{"formula": "Cu2SrF11", "sg": "I4/mcm", "xc": "r2SCAN", "cell volume per atom [Å^3/atom]": 15.0}
{"formula": "CdB2O6H4", "sg": "C2/c", "xc": "r2SCAN", "cell volume per atom [Å^3/atom]": 7.8}
{"formula": "Ir2Sr3O9", "sg": "R-3c", "xc": "r2SCAN", "cell volume per atom [Å^3/atom]": 13.0}
{"formula": "Fe2ZnO4", "sg": "R3m", "xc": "r2SCAN+U", "cell volume per atom [Å^3/atom]": 10.7, "observed": "Fe2ZnO4 (Fd-3m): volume = 10.74 Å³/atom (diffraction)"}
{"formula": "C16H16N2O2", "sg": "P-1", "xc": "r2SCAN+rVV10", "cell volume per atom [Å^3/atom]": 9.2}
{"formula": "Sc4GeAs2Se", "sg": "P2/m", "xc": "r2SCAN", "cell volume per atom [Å^3/atom]": 20.6}
{"formula": "Cs2CuH5", "sg": "I4mm", "xc": "r2SCAN", "cell volume per atom [Å^3/atom]": 21.8}
{"formula": "LiHfCO7P", "sg": "Pmn21", "xc": "r2SCAN", "cell volume per atom [Å^3/atom]": 16.6}
{"formula": "Al3ZnTi12", "sg": "P4/mmm", "xc": "r2SCAN", "cell volume per atom [Å^3/atom]": 16.5}
{"formula": "PaLiI4", "sg": "C2/m", "xc": "r2SCAN+rVV10", "cell volume per atom [Å^3/atom]": 37.3}
{"formula": "CsScH2P2O8", "sg": "P21/c", "xc": "r2SCAN", "cell volume per atom [Å^3/atom]": 12.9, "observed": "volume = 12.88 Å³/atom (295 K, diffraction)"}
{"formula": "CuZr2La", "sg": "P4mm", "xc": "r2SCAN", "cell volume per atom [Å^3/atom]": 23.6}
{"formula": "VTe4At", "sg": "P-1", "xc": "r2SCAN+rVV10", "cell volume per atom [Å^3/atom]": 33.3}
{"formula": "Au3La", "sg": "P63/mmc", "xc": "r2SCAN", "cell volume per atom [Å^3/atom]": 22.7}
{"formula": "TbDyP2O8", "sg": "I-4m2", "xc": "r2SCAN", "cell volume per atom [Å^3/atom]": 12.0}
{"formula": "Ru2CaSrSi2", "sg": "P4mm", "xc": "r2SCAN", "cell volume per atom [Å^3/atom]": 21.5}
{"formula": "C4H4BrCsN2O3", "sg": "P21/c", "xc": "r2SCAN+rVV10", "cell volume per atom [Å^3/atom]": 13.7, "observed": "volume = 14.39 Å³/atom (293 K, diffraction)"}
{"formula": "C5H11Cl2O3V", "sg": "P-1", "xc": "r2SCAN+rVV10", "cell volume per atom [Å^3/atom]": 10.1, "observed": "volume = 10.75 Å³/atom (173 K, diffraction)"}
{"formula": "Zn2RhLa", "sg": "Cmcm", "xc": "r2SCAN", "cell volume per atom [Å^3/atom]": 19.6}
{"formula": "V6BP2", "sg": "P-62m", "xc": "r2SCAN", "cell volume per atom [Å^3/atom]": 11.8}
{"formula": "Ir4MgGe6", "sg": "I-42m", "xc": "r2SCAN", "cell volume per atom [Å^3/atom]": 17.3}
{"formula": "Co3Al2Si3O12", "sg": "Ia-3d", "xc": "r2SCAN+U", "cell volume per atom [Å^3/atom]": 9.4, "observed": "volume = 9.41 Å³/atom (diffraction)"}
{"formula": "Ta2VMn3", "sg": "P63/mmc", "xc": "r2SCAN", "cell volume per atom [Å^3/atom]": 14.2}
{"formula": "Pt2MnHf", "sg": "P4/mmm", "xc": "r2SCAN", "cell volume per atom [Å^3/atom]": 16.6}